First-principles data

ordered WSe₀.₂₅Te₁.₇₅ (space group Cm), +0.8% uniaxial strain along [001] / r2SCAN+rVV10 / mean atomic volume 25.2 Å3/atom
As1 O6 Sb1 Sc2 (space group R3m) / r2SCAN / D_calc 4.328 g cm⁻³ / average nearest-neighbor distance ⟨dNN⟩ 1.930 Å / unit-cell parameter a 5.808 Å / c-axis length 15.08 Å / average nearest-neighbor distance at the 3-coordinate Sb site 1.997 Å
ordered In₀.₆Al₀.₄As₀.₆Sb₀.₄ (space group R3m), +1.5% biaxial strain in the (10-10) plane / PBEsol / E(ε) − E(0) 3.645 meV per atom / half-trace of the in-plane stress tensor (compression negative) 1.421 GPa
ordered Cs₁.₂₅K₀.₇₅S₀.₅Se₀.₅ (space group Cm), +1.2% uniaxial strain along [100] / PBEsol / E(ε) − E(0) 0.236 meV per atom / axial stress under uniaxial loading (tensile positive) 0.150 GPa
Cu5 Ni1 (space group P2/m) / PBEsol+DMFT / maximum dynamically screened moment of a d shell in the paramagnetic state 0.152 μB / largest equal-time local magnetic moment of any d shell 0.976 μB / m*/m_band 1.337
SrCaPd2Ga2 (space group P-3m1), on the lattice of SrCaAu2Ga2 / r2SCAN+SOC / density of states within about 0.2 eV of the Fermi energy 0.604 states/eV per atom
rock-salt ScN (space group Fm3̄m) / PBEsol / density of states within about 0.4 eV of the Fermi energy 0.041 states/eV per atom
Mg1 N1 Y3 (space group Pm3̄m), -3% biaxial strain in the (001) plane / PBEsol / E(ε) − E(0) 21.95 meV per atom / half-trace of the in-plane stress tensor (compression negative) -5.557 GPa
Y2TiInN (space group P4/mmm), on the lattice of Y2HfInN / HSE06 / density of states within about 0.2 eV of the Fermi energy 0.317 states/eV per atom / spin polarization near EF 34.77 % / largest atomic spin magnetic moment 1.105 μB
Ni2 Pt1 Ti1 (space group P4/mmm) / r2SCAN+SOC / density of states within about 0.2 eV of the Fermi energy 0.291 states/eV per atom
LuWO4 (space group P2/c) / r2SCAN+D3(BJ) / mean atomic volume 11.7 Å3/atom
Bi2 Sc1 V2 Zr1 (space group I4mm) / r2SCAN+SOC / heat of formation -0.19 eV atom⁻¹
Al1 Au1 S2 (space group P2/c), +1.5% uniaxial strain along [001] / PBEsol (remark: without LO-TO splitting) / highest-frequency Γ mode without LO–TO splitting 438 cm⁻¹
Au1 Lu2 Zn1 (space group Pm), on the lattice of Y2AuZn / r2SCAN+SOC / density of states within about 0.2 eV of the Fermi energy 0.596 states/eV per atom / average vF 3.917 10⁵ m/s
Ac2 O3 (space group P3̄m1), at 4 GPa / PET-OMat-S+D3(BJ) (machine-learned potential) / mean atomic volume 16.7 Å3/atom [observed: Ac2 O3 (P-3m1) at ambient pressure: volume = 18.16 Å³/atom (diffraction)]
ordered Hf₂AlSi₁.₅Ge₀.₅ (space group Cm) / r2SCAN+SOC / density of states within about 0.4 eV of the Fermi energy 0.374 states/eV per atom / ΔH_mix relative to Hf₂AlSi₂ (Immm) and Hf₂AlGe₂ (Immm) 4.179 meV per atom